DFT results

Task: estimate the PBE result for anti-NiAs-type NbN.
Answer: atomic volume 10.7 Å³/atom
In experiments on it, the volume is 10.55 Å³/atom (diffraction).

Q: What does PBE+D3(BJ) give for a 2D slab of rhombohedral S1 Se1 W1 [R3m, No. 160] (3 layers) (remark: doubtful)?
A: The ionization potential (IP) is 3.77 eV.

Task: estimate the MS2 result for the (100) surface of Au3Bi [Pmmn] (9.3 Å film).
Answer: E_vac − EF 4.71 eV

Task: estimate the MACE-MPA-0 (machine-learned potential) result for orthorhombic O4 Ti1 V1(010) [Cmmm, No. 65] (6.5 Å film).
Answer: surface energy σ 0.32 J/m2

Task: estimate the BLYP result for the (11-20) surface of AlB2-type ScB2 [P6/mmm] (10.9 Å film) (remark: doubtful: it includes the strain energy of another functional's geometry).
Answer: surface energy σ 2.58 J/m2

Task: estimate the LDA result for monoclinic Al1 O4 Ta1(100) [C2/m, No. 12] (11.6 Å film).
Answer: ionization potential (IP) 7.84 eV

Task: estimate the SevenNet-0 (machine-learned potential) result for a neutral As-on-Al antisite defect (As_Al) (next to 1 As and 3 P) in rhombohedral ordered AlP0.5As0.5 [R3m, No. 160] (28-atom cell, from the pure elements).
Answer: defect formation enthalpy ΔHf 1.68 eV

Task: estimate the PBE result for a neutral vacancy on the N sublattice (V_N) (site 6 of 6) in trigonal Al1 Ga1 In4 N6 [P3m1, No. 156] (36-atom cell, from the pure elements) (remark: doubtful: it includes the strain energy of another functional's geometry).
Answer: defect formation enthalpy ΔHf 0.96 eV

Task: estimate the MACE-MPA-0+D3(BJ) (machine-learned potential) result for KLiBi2O6 [R32] (remark: doubtful: the cell and its end members may not have kept one structure).
Answer: mixing energy relative to LiBiO3 and KBiO3 in the R-3c structure 58.71 meV per atom

Q: What does GFN1-xTB (tight binding) give for triclinic Ge5 Pb1 Si3 Sn1 [P1, No. 1]?
A: The atomic volume is 25.4 Å³/atom.

Q: What does PET-OMat-S (machine-learned potential) give for tetragonal Al3 Ni1 Ru1(110) [I4mm, No. 107] (4.3 Å film)?
A: The surface energy σ is 1.67 J/m2.

Q: What does revPBE give for cubic Cl6 K2 Mo1(111) [Fm-3m, No. 225] (5.6 Å film)?
A: The E_vac − EF is 5.01 eV.

Task: estimate the PET-OMat-S (machine-learned potential) result for the (010) surface of Ga3P2As [Imm2] (17.8 Å film).
Answer: surface energy σ 0.72 J/m2

Q: What does PBE give for fcc Ni(001) (6.9 Å film)?
A: The magnetic moment is 0.67 Bohr magnetons per atom.

Task: estimate the LDA result for a Hf dopant on a Ti site (Hf_Ti) in tetragonal Co1 Fe1 Re1 Ti1 [P4mm, No. 99] (12.5% Hf).
Answer: lattice parameter along the a axis 2.967 Å, lattice parameter c 5.629 Å, average of the 14 shortest interatomic distances from the doping site 2.770 Å and relative variation of the volume per atom 1.221 %

Q: What does PBEsol give for trigonal Cs1 F6 Rb1 Ti1(11-20) [P3m1, No. 156] (12.1 Å film)?
A: The surface energy σ is 0.25 J/m2.

Q: What does rev-vdW-DF2 give for a neutral Cu vacancy (site 1 of 2) in famatinite Cu3SbS4 [I-42m] (32-atom cell)?
A: The near-Fermi-level density of states (DOS, window half-width ≈ 0.4 eV) is 0.293 states/eV per atom.

Task: estimate the LDA result for a neutral Co vacancy in LiSr2CoN2 [P42/mnm] (24-atom cell, from the pure elements) (remark: doubtful: it includes the strain energy of another functional's geometry).
Answer: defect formation enthalpy ΔHf 2.28 eV

Q: What does RPBE give for trigonal C1 Ge1 Si2(11-20) [P3m1, No. 156] (3.5 Å film)?
A: The calculated electronic band gap is 0.62 eV.

Q: What does HSE06@PBE give for thortveitite-type In2Si2O7(110) (15.7 Å film)?
A: The ionization potential (IP) is 8.64 eV.

Q: What does PBEsol give for In2TeS2 [Cc]?
A: The longitudinal sound velocity vl (polycrystalline) is 2.940 km s⁻¹, the transverse acoustic velocity vT in polycrystalline form is 1.655 km s⁻¹ and the ΘD (elastic) is 178.9 K.

Task: estimate the SevenNet-l3i5 (machine-learned potential) result for an Al dopant on a Ga site (Al_Ga) (site 2 of 2) in trigonal Ga2 N3 Y1 [P3m1, No. 156] (1 in 8).
Answer: substitution energy -1.65 eV

Q: What does LDA give for a 2D slab of hexagonal B1 N1 [P-6m2, No. 187] (4 layers)?
A: The cleaving energy is 0.17 J/m2.

Task: estimate the MACE-MPA-0 (machine-learned potential) result for a neutral H interstitial in delafossite CuScO2 [R-3m] (28-atom cell, from the pure elements).
Answer: defect formation enthalpy ΔHf 0.43 eV